[r2SCAN+D3(BJ)] V2MoAu in P4/nmm: volume = 14.6 Å³/atom
[OFR2] MgYPdRh in F-43m, on the lattice of MgYPdAu (remark: doubtful: the average over energy may be far from the value at the Fermi level itself, and can even change the other way): density of states within about 0.2 eV of the Fermi level = 0.484 states/eV per atom
[r2SCAN+D3(BJ)-ATM] Ba2CuO2F in #166, (0001)-plane biaxial strain: +1%: static dielectric constant = 11.3
[HSE06 hybrid DFT] CaLaPdZn2 in #44: calculated band gap = 0.00 eV
[rVV10] NbCu3 in Pm-3m: density of states within about 0.2 eV of the Fermi level = 1.778 states/eV per atom, mean Fermi velocity = 1.975 10⁵ m/s
[SCAN] Li2TlI3 in #115: electron effective mass = 0.48 m_e
[HSE06 hybrid DFT] MoCr7 in #139, (001)-plane biaxial strain: -1% (remark: without LO-TO splitting): highest zone-center phonon = 360 cm-1
[HSE06 hybrid DFT] GaAlP2 in I-42d (remark: doubtful: it includes the strain energy of another functional's geometry): energy relative to the P-4m2 structure = 0.23 meV/atom
[DFT (PBEsol)] RbSbTe2 in #160: lowest optical phonon at the zone centre (negative if imaginary) = 57.22 cm⁻¹
[DFT (PBEsol)] Ti5Ir in #123: elastic constant C33 = 162.5 GPa, elastic constant C44 = 85.01 GPa, Drude plasma energy (mean over directions) = 4.390 eV, Drude plasma energy (in the basal plane) = 5.065 eV, Drude plasma energy (along c) = 2.551 eV, resistivity times mean free path, ρλ (mean over directions) = 8.296 10⁻¹⁶ Ω m²
[vdW-DF2] B2NP in #115: electron effective mass = 0.39 m_e
[DFT (PBEsol)] InGa5P3As3 in #156: elastic constant C33 = 161.6 GPa, elastic constant C44 = 33.90 GPa, Poisson's ratio (Hill average) = 0.257, Vickers hardness (empirical estimate) = 6.332 GPa, longitudinal speed of sound in a polycrystal = 5.129 km/s, transverse speed of sound in a polycrystal = 2.934 km/s
[MACE-MPA-0 (machine-learned potential)] BaAgS2 in P4/mmm: highest zone-centre vibration of the computed cell = 271.7 cm⁻¹
[HSE06 hybrid DFT] CeZrPd2Sb2 in #12, -3% strain applied along the [11-20] axis: magnetic moment = 0.00 μB/atom
[DD-r2SCANH] K2InBiI4Br2 in P1: calculated band gap = 2.53 eV
[PET-MAD-S 1.6 (machine-learned potential)] cubic antiperovskite Ca3AuN, -2.4% strain applied along the [001] axis: volume = 21.9 Å³/atom [experiment: unstrained Ca3AuN (Pm-3m): volume 22.42 Å³/atom (diffraction)]
[DFT (PBEsol)] SrLuCuSe2S in Cmc21: bulk modulus = 56 GPa
[HSE06 hybrid DFT] CaZnGa in #194, under 0.5 GPa: density of states within about 0.2 eV of the Fermi level = 0.376 states/eV per atom
[r2SCAN meta-GGA] La6InPb3 in #25 (remark: doubtful: it relaxed to a cell whose proportions differ from the given one's by over 8%): formation energy = -0.65 eV/atom
[HSE12] zirconium monogermanide in #63 (remark: without LO-TO splitting): highest zone-center phonon = 261 cm-1
[MACE-MPA-0 (machine-learned potential)] Mg2Sn4Se5Te in #156: bulk modulus = 46 GPa
[r2SCAN meta-GGA] Sc3GaO in #194: volume = 16.6 Å³/atom
[DFT (PBEsol)] ordered Sn0.5Ge0.4Si0.1 in #44, under 6 GPa: density of states within about 0.2 eV of the Fermi level = 0.076 states/eV per atom
[HSE06 hybrid DFT] Al6WO12 in #148, under 6 GPa: calculated band gap = 4.25 eV
[SCAN0] RbLiMgSe2 in I-4m2: volume = 25.8 Å³/atom
[r2SCAN meta-GGA] NbMoPt6 in #187: density = 18.26 g/cm³, mean distance to the nearest neighbour = 2.730 Å, lattice constant a = 5.543 Å, lattice constant c = 4.645 Å, mean distance from Mo to its 12 nearest neighbours = 2.784 Å, mean distance from Nb to its 12 nearest neighbours = 2.790 Å
[DFT (PBEsol)] MgZn2SeTe2 in #156: lowest optical phonon at the zone centre (negative if imaginary) = 32.57 cm⁻¹
[vdW-DF3-opt1] cobalt monosilicide in #71, +3.38% shear deformation between [010] and [001]: density of states within about 0.2 eV of the Fermi level = 0.549 states/eV per atom, mean Fermi velocity = 2.977 10⁵ m/s, energy relative to the unstrained cell = 5.446 meV/atom, shear stress = 4.468 GPa
[MACE-MPA-0 (machine-learned potential)] Ti4Al3 in P6/mmm: shear modulus (Hill average) = 56.39 GPa, Young's modulus (Hill average) = 146.7 GPa, elastic constant C11 = 214.6 GPa, elastic constant C12 = 92.67 GPa, elastic constant C13 = 81.47 GPa, elastic constant C33 = 174.8 GPa
[r2SCAN+D3(BJ)] CsRbK2S2 in #99: electron effective mass = 0.33 m_e
[r2SCAN meta-GGA] rutile MoO2 in P42/mnm (remark: doubtful): largest spin moment on one atom = 1.365 μB
[r2SCAN+D3(BJ)-ATM] FrScSe2 in #166, fixed FrLuSe2 cell: lowest optical phonon at the zone centre (negative if imaginary) = 47.07 cm⁻¹, mean electronic relative permittivity = 5.937, long-wavelength refractive index (mean over directions) = 2.437, birefringence (extraordinary less ordinary index) = -0.237